DFT results

crystal, space group, case, theory, remark, result, measured
AuLiSb, "P4̄3m, #215", -, GGA-PBE, doubtful: it includes the strain energy of another functional's geometry, ΔE relative to the F4̄3m configuration 78.83 meV atom⁻¹, -
Hf₂SSe₂Te, "P3m1, #156", -, PBE+D3(BJ), -, volume 24.5 Å³/atom, -
AuIn₂Sb, "F4̄3m, #216", -, r²SCAN, -, calculated energy band gap 0.00 eV, -
Si₃GeO₈, "C2, #5", -, SCAN, -, calculated energy band gap 5.45 eV, -
La3Al, Pm-3m, on the lattice of La3In, LDA, -, C44 24.70 GPa; Poisson's ratio (Voigt–Reuss–Hill average) 0.278; polycrystalline P-wave velocity 3.299 km/s; shear sound speed (polycrystalline) 1.830 km/s; elastic-constant Debye temperature TD 194.2 K, "unstrained La3Al (Pm-3m): Debye temperature 160 K (single crystal, calorimetric, T^3 term of the low-temperature heat capacity in 5 T)"
HfNbCN, P3m1, -, PET-OMat-S (machine-learned potential), -, formation energy from the elements -0.76 eV per atom, -
AuLi₂Ge, "F4̄3m, #216", P = 1.5 GPa, GGA-PBE, -, mean density of states in a window of roughly ±0.2 eV centred on EF 0.259 states/eV per atom; mean carrier speed at the Fermi energy 9.726 10⁵ m/s; intraband plasma frequency ωp (isotropic average) 6.681 eV; (ρλ)_avg over directions 11.10 10⁻¹⁶ Ω m², -
Bi₃Te₂Se, "P3m1, #156", -2.4% (0001) biaxial strain, GFN1-xTB (tight binding), -, volume 29.1 Å³/atom, -
NbWC, "R3m, #160", -, GGA-PBEsol, -, volume 13.0 Å³/atom, -
3C-SiC, -, -0.5% (001) biaxial strain, GGA-PBEsol, -, "minimum optical phonon frequency ω_min at the Γ point (imaginary modes negative) 791.6 cm-1; ε∞ (isotropic average) 7.053; n_avg (long-wavelength limit, mean over directions) 2.656; birefringence (ne − no) 0.007", "unstrained SiC (3C (beta, cubic zinc blende), F-43m): electronic permittivity 6.49 (visible/NIR optical measurements); unstrained SiC (3C, F-43m): refractive index 2.55 (300 K, infrared); unstrained SiC (α (4H or 6H)): size of the birefringence 0.043 (single crystal, at 589 nm)"
rutile GeO₂, -, uniaxial strain ε = +0.8% along [100], GGA-PBE, -, volume 9.8 Å³/atom, unstrained GeO2 (P42/mnm): volume 9.26 Å³/atom (diffraction)
MgSrS₂, "R3̄m, #166", -, PET-MAD-S 1.6 (machine-learned potential), -, volume 22.3 Å³/atom, -
RhPtCu6, P-6m2, -, GGA-PBE, -, unit-cell parameter a 5.256 Å; cell length c 4.259 Å; density ρ 11.07 g cm⁻³; average nearest-neighbor distance 2.596 Å, -
PbZrN2, P3m1, at 1.5 GPa, r2SCAN+rVV10, -, calculated smallest direct gap 1.179 eV, -
Al₈Pt₃Ti, "C222, #21", -, MACE-MPA-0 (machine-learned potential), -, volume 16.7 Å³/atom, -
MnP-type NiSi, -, "(001) biaxial strain, ε∥ = +2%, ε⊥ = 0", r²SCAN, -, mean density of states in a window of roughly ±0.2 eV centred on EF 0.244 states/eV per atom; E_strain 12.66 meV atom⁻¹; mean in-plane stress (negative in compression) 8.063 GPa, -
Hg₆HfMg, "P6̄m2, #187", uniaxial strain ε = -2.25% along [0001], PET-MAD-S 1.6 (machine-learned potential), -, volume 21.5 Å³/atom, -
SnGeSb₄Te₈, -, "2D sheet, uniaxial ε = +1% along the shortest lattice translation", GGA-PBE, -, calculated energy band gap 0.50 eV, -
Pb2ZrSnO6, Cm, -, r²SCAN, -, CBM effective mass 0.35 m_0, -
AlFeCrSb, "P2₁, #4", -, optB86b-vdW, -, magnetization M 0.98 μB/atom, -
zinc blende SnC, "F4̄3m, #216", -, MS2, -, volume 16.0 Å³/atom, -
RbMg2AsS, I-4m2, on the lattice of RbCd2AsS, PET-MAD-S 1.6 (machine-learned potential), without LO-TO splitting, ω_max(Γ) 343 cm-1, -
NbLaO₄, "I4₁/a, #88", -, GGA-PBE, doubtful, CBM effective mass 3.40 m_0, -
In3P2As, Imm2, -, PET-OMat-S+D3(BJ) (machine-learned potential), -, volume 26.5 Å³/atom, -